First-principles data

Al1 Ge3 Ni4 Y2 (space group P-4m2, No. 115) by r²SCAN+rVV10 (remark: doubtful: it includes the strain energy of another functional's geometry) -> formation energy from the elements -0.75 eV atom⁻¹
Cd2 Cu1 Sc1 Te4 (space group I-42m, No. 121) by HSE06 -> elastic constant C33 51.60 GPa, elastic constant C44 16.89 GPa, ν_VRH 0.363, polycrystalline longitudinal sound velocity 3.310 km/s, transverse sound velocity vt of the polycrystalline aggregate 1.534 km/s, Debye temperature from elastic constants 160.4 K
Pt5 Sb1 Sn1 (space group P4/mmm, No. 123) by SCAN -> D(E) averaged from about 0.2 eV below to about 0.2 eV above EF 0.419 states/eV per atom
antimony dioxide (SbO2) (space group C2/c, No. 15), keeping the BiO2 lattice by HSE06 -> theoretical smallest direct gap 2.827 eV; vs measured: unstrained SbO2 (Pna21): band gap = 3.26 eV (powder, UV-vis absorption at room temperature)
1T-NbS2 (space group P-3m1), at 1.5 GPa by GFN1-xTB (tight binding) -> mean atomic volume 15.0 Å³ per atom
Ga5AlSb3As3 (space group P3m1) by r2SCAN -> mean atomic volume 26.0 Å³ per atom
Ti2IrPtNi2Ga2 (space group P-4m2), on the lattice of Ti2IrPtNi2Al2 by HSE06 -> D(E) averaged from about 0.2 eV below to about 0.2 eV above EF 0.576 states/eV per atom
La6 Pb2 Sn1 (space group Amm2, No. 38) by HSE06 -> theoretical band-gap energy 0.00 eV